Computed values

## W2As2O9 (#31)
r2SCAN+rVV10 results
volume: 15 Å³/atom

## La2WO5 (P4/nmm)
r2SCAN meta-GGA results
volume: 15 Å³/atom

## V5Al2C3 (#166)
r2SCAN meta-GGA results
volume: 11 Å³/atom

## Cs9(CN)2I7 (#71)
r2SCAN meta-GGA results
volume: 51 Å³/atom

## VIr (#221)
r2SCAN meta-GGA results
volume: 14 Å³/atom
experiment: VIr (P4/mmm): volume 13.79 Å³/atom (diffraction)

## Cu4OI2 (#111)
r2SCAN+rVV10 results
volume: 24 Å³/atom

## Ag2MnSe3S (#7)
r2SCAN+rVV10 results
volume: 22 Å³/atom

## Ta7Si (#127)
r2SCAN meta-GGA results
volume: 17 Å³/atom

## AlNb3O6 (#2)
r2SCAN meta-GGA results
volume: 11 Å³/atom

## AgFeF5 (#15)
r2SCAN+U results
volume: 14 Å³/atom

## Nb2Cr4C3 (#129)
r2SCAN meta-GGA results
volume: 12 Å³/atom

## CoGa2O5 (#2)
r2SCAN+U results
volume: 11 Å³/atom